Calculated properties

Calculations on ZrTaCu2 (P4mm, tetragonal) (pressurized to 6 GPa) with revPBE yield a volume of 15.9 Å³/atom.
Calculations on AgMg2GaSe4 (Pmn2_1, orthorhombic) ((010) plane strained biaxially by +2.4%) with DFT-LDA yield a volume of 25.6 Å³/atom.
Calculations on Sr2PdHgO4 (P4/mmm, tetragonal) with DFT-LDA yield a volume of 16.7 Å³/atom.
With r2SCAN meta-GGA, we obtain for Pb3GeS4 (P4/mmm) a volume of 25.2 Å³/atom.
With DFT (PBEsol), we obtain for Pd3Ni3GeSi2 (P-6, hexagonal) (pressurized to 4 GPa) a volume of 12.4 Å³/atom.
Calculations on In2PSb (R3m, rhombohedral) (pressurized to 8 GPa) with PET-OMat-S (machine-learned potential) yield a volume of 27.4 Å³/atom.
With TPSS, we obtain for Ba3SnTi2O9 (Amm2, orthorhombic) a volume of 13.5 Å³/atom.
With DFT (PBE), we obtain for NiSi (P6_3/mmc, hexagonal) a volume of 15.5 Å³/atom. Experiment gives NiSi (Pnma) a volume of 12.10 Å³/atom (diffraction).